At the PET-OMAD-S (machine-learned potential) level, KRbCdSnCl6 (R3) shows a V/N of 29 Å³/atom.
At the HSE06 level, NiCu3In2 (P-3m1) (+1.2% equibiaxial strain in (10-10)) shows a calculated band gap of 0.0 eV.
According to SCAN, Ti2C (P42/mnm) (lattice fixed to that of Zr2C) has a N(E) within ~0.2 eV of E_F of 0.862 states/eV per atom.
According to HSE06, AgCuHgSiS4 (I-4) has a calculated band gap of 1.6 eV.
At the LDA (VWN) level, VAu (P4/nmm) (external pressure of 16 GPa) shows a N(E) within ~0.2 eV of E_F of 1.371 states/eV per atom, a mean Fermi velocity ⟨v_F⟩ of 2.065 10⁵ m/s and a highest spin magnetic moment among all atomic sites of 0.000 Bohr magnetons.
According to TM, LaNbO4 (Cmc21) has a V/N of 14 Å³/atom. In experiments on LaNbO4 (C2/c), the volume is 13.85 Å³/atom (diffraction).
At the r²SCAN+D3(BJ) level, K2NiF4-type Rb2MgF4 (I4/mmm) shows a low-frequency dielectric constant of 5.
According to r²SCAN, LiFeZr2O6 (R3) has a highest spin magnetic moment among all atomic sites of 4.063 Bohr magnetons.
According to PBEsol, InGaAl2P2Sb2 (P2) has a ΔE_f of -0.2 eV atom⁻¹.
At the r²SCAN+D3(BJ) level, CCl2F2 (Fdd2) (external pressure of 6 GPa) shows a longest F bond length in the first coordination shell of 1.334 Å and a relative volume change of -23.73 %.
At the r²SCAN level, Rb2CaMgSb2 (P-4m2) (remark: doubtful) shows a hole effective mass (harmonic mean over directions) of 0.889 m_0.
At the r²SCAN+rVV10 level, Rb2CaThTe4 (P2/m) shows a ΔE_f of -1.6 eV atom⁻¹.
According to MACE-MPA-0 (machine-learned potential), Sr4ZnCdBi4 (Cm) ((001) plane strained biaxially by +3.6%, remaining dimensions unchanged) (remark: without LO-TO splitting) has a highest-frequency Γ mode without LO–TO splitting of 122 1/cm.
At the BEEF-vdW level, TiW2Sb (P42/mmc) shows a N(E) within ~0.2 eV of E_F of 0.544 states/eV per atom.
At the r²SCAN level, InBiTa2O8 (P-1) (+1.6% equibiaxial strain in (001)) shows a V/N of 13 Å³/atom.
At the HSEsol level, delafossite YCuO2 (R-3m) ([11-20]–[1-100] shear strain: +3%) shows a calculated band gap of 3.8 eV. In experiments on unstrained YCuO2 (phase not stated), the optical gap is 3.5 eV.
At the MACE-MPA-0 (machine-learned potential) level, SrHfO3 (R-3c) shows a ΔE_f of -3.6 eV atom⁻¹. In experiments on SrHfO3 (monoclinic), the formation enthalpy is -1827 kJ/mol.
According to PBEsol, ZnAl4As4S (R3m) ((0001) plane strained biaxially by +2.4%, remaining dimensions unchanged) (remark: without LO-TO splitting) has a highest-frequency Γ mode without LO–TO splitting of 427 1/cm.
According to r²SCAN, In2Si2O7 (C2/m) has a low-frequency dielectric constant of 9.
According to rVV10, TaWSe3Te (P3m1) (remark: without LO-TO splitting) has a highest-frequency Γ mode without LO–TO splitting of 273 1/cm.
At the PET-OMat-S (machine-learned potential) level, TiAuZnGa (Pmmm) shows a ΔE_f of -0.4 eV atom⁻¹.
At the PBEsol level, Sc3N2 (R-3m) shows a N(E) within ~0.2 eV of E_F of 0.594 states/eV per atom, an elastic constant C11 of 292.6 GPa, an elastic constant C12 of 74.38 GPa, an elastic constant C13 of 39.79 GPa, an elastic constant C33 of 242.4 GPa and an elastic constant C44 of -11.76 GPa.
At the r²SCAN+rVV10 level, Zr2CuP (Amm2) shows a V/N of 17 Å³/atom.
According to PET-OMAD-S (machine-learned potential), NbW3 (Immm) has a ΔE_f of 0.0 eV atom⁻¹.
At the r²SCAN+SOC level, SrCa3Cl4Br4 (Cm) (remark: doubtful: it includes the strain energy of another functional's geometry) shows a ΔE_f of -2.6 eV atom⁻¹.
According to TPSSh, NaTlS2 (P-6m2) has a V/N of 28 Å³/atom.
At the sX-LDA level, SrS (R3m) shows a calculated minimum direct band gap of 3.536 eV. Experimentally, SrS (NaCl type, Fm-3m) has a smallest direct gap of 4.83 eV (single crystal, 2 K, direct gap at X point).
According to r²SCAN, Sn3SiGe4 (Cm) (uniaxial [001] strain of +3%, laterally clamped) has a N(E) within ~0.2 eV of E_F of 0.079 states/eV per atom, an elastic strain energy of 7.679 meV per atom and a tension-positive uniaxial stress of 2.973 GPa.
According to r²SCAN, Hg3PtSn8 (Pm-3m) (remark: without LO-TO splitting) has a highest-frequency Γ mode without LO–TO splitting of 128 1/cm.
According to r²SCAN+D3(BJ), Zr2TiSnS6Se2 (Cm) has a ΔE_f of -1.4 eV atom⁻¹.
At the MN15 level, MgZn3O4 (P-43m) shows a calculated band gap of 4.8 eV. When Mg0.25Zn0.75O (alloy, wurtzite, P63mc) is measured, the band gap is 3.8 eV (film, 300 K, optical absorption).
At the HSE06 level, InAlPAs (Pmm2) (-0.75% [001] uniaxial strain) shows a calculated band gap of 1.7 eV.